| Compound | Space group | System | measured | Functional | Remark | Result |
|---|---|---|---|---|---|---|
| ilmenite-type zinc metasilicate | R-3, rhombohedral | +0.75% uniaxial strain along [1-100] | unstrained ZnSiO3 (C2/c): volume = 11.05 Å³/atom (diffraction) | rigid-ion Morse (force field) | - | V/N 9 Å^3/atom |
| CoAgAl2 | P4/mmm | -1.2% biaxial strain in the (001) plane | - | PET-OMat-S (machine-learned potential) | - | strain energy per atom 0.504 meV/atom; mean in-plane stress σ$_∥$ (positive = tensile) -0.837 GPa |
| Ba2ScNbO6 | P4/mmm | +1% uniaxial strain along [110] | - | B3LYP | - | calculated direct gap E$_g$,dir 2.278 eV |
| ZnGeBr$_6$ | - | isolated sheet | - | LDA | - | ionization energy 6.9 eV |
| HfSnO$_4$ | Cmmm, orthorhombic | - | - | PBE | - | lowest zone-center optical phonon frequency (negative if imaginary) 117.2 cm-1 |
| MgSnSeTe | P4/mmm | - | - | PBEsol | doubtful: it includes the strain energy of another functional's geometry | heat of formation -0.6 eV atom⁻¹ |
| Mg$_3$Bi | Pm-3m, cubic | on the lattice of Mg3Sb | - | PBEsol | - | calculated energy gap 0.0 eV |
| ordered In$_{0.75}$Ga$_{0.25}$S | Pm, monoclinic | - | - | PBE+D3(BJ) | - | V/N 25 Å^3/atom |